When antifluorite dimagnesium germanide (at 3 GPa) is calculated with hybrid DFT (HSE06), the calculated minimum direct energy gap is 2.101 eV. Measurements on Mg2Ge (Fm-3m) at ambient pressure find a smallest direct gap of 1.64 eV. When cubic boron nitride [#216] is calculated with DFT (PBEsol), the calculated minimum direct energy gap is 8.857 eV. Experiment gives BN (hexagonal layered, P63/mmc) a smallest direct gap of 6.36 eV (film, 300 K, photocurrent excitation spectroscopy). When cubic zinc monoxide [#216] (at 8 GPa) is calculated with SCAN, the calculated minimum direct energy gap is 1.150 eV. As measured, ZnO (zinc blende, F-43m) at ambient pressure has a band gap of 3.27 eV. We ran GW (G₀W₀@PBE) on AlBAs2 [R3m] and found that its calculated minimum direct energy gap is 1.312 eV. We ran DFT (r2SCAN) on cubic dipotassium hexafluorostannate [#225] and found that its calculated minimum direct energy gap is 6.478 eV. When 2H-LiNbS2 [#194] (at 6 GPa) is calculated with DFT (PBEsol), the calculated minimum direct energy gap is 1.644 eV. We ran PBE0 on tetragonal Sc2GaN3 [#139] and found that its calculated minimum direct energy gap is 2.329 eV. When trigonal silver thioaluminate [#156] (uniaxially strained by +0.75% along [0001]) is calculated with DFT (PBE), the calculated minimum direct energy gap is 1.721 eV. When unstrained AgAlS2 (I-42d) is measured, the band gap is 3.13 eV (single crystal, room-temperature gap). When trigonal BeZnS2 [#156] (under biaxial strain of +3% in the (0001) plane, other dimensions fixed) is calculated with DFT (PBE), the calculated minimum direct energy gap is 2.941 eV. When NaCl-type barium monoselenide ((001) plane strained biaxially by +1%) is calculated with GW (G₀W₀@PBE), the calculated minimum direct energy gap is 3.266 eV. In the lab, unstrained BaSe (NaCl type, Fm-3m) shows a smallest direct gap of 3.66 eV (single crystal, 2 K, direct gap at X point). We ran PBE0@PBE on rock-salt potassium fluoride ((001) plane strained biaxially by +2%) and found that its calculated minimum direct energy gap is 8.998 eV. In the lab, unstrained KF (rock-salt, Fm-3m) shows a band gap of 11.0 eV (approximate). We ran DFT (LDA) on cubic sodium monosulfide and found that its calculated minimum direct energy gap is 2.291 eV. When nitratine (NaNO3) [R-3c] is calculated with HSE06@PBE, the calculated minimum direct energy gap is 5.479 eV. When rhombohedral ordered In0.5Al0.5N [#160] is calculated with HSE06@PBE, the calculated minimum direct energy gap is 1.908 eV. Measurements on In0.5Al0.5N (alloy, wurtzite, P63mc) find an optical gap of 2.56 eV (film, sputtered on sapphire, degenerate n-type 10^20-10^21 cm-3, Burstein-Moss shifted). When AlBN2 [R3m] is calculated with PBE+D3, the calculated minimum direct energy gap is 4.013 eV. We ran GW (G₀W₀@PBE) on gamma-copper monobromide (at 2 GPa) and found that its calculated minimum direct energy gap is 1.378 eV. Measurements on CuBr (F-43m) at ambient pressure find an optical gap of 2.96 eV (Z1).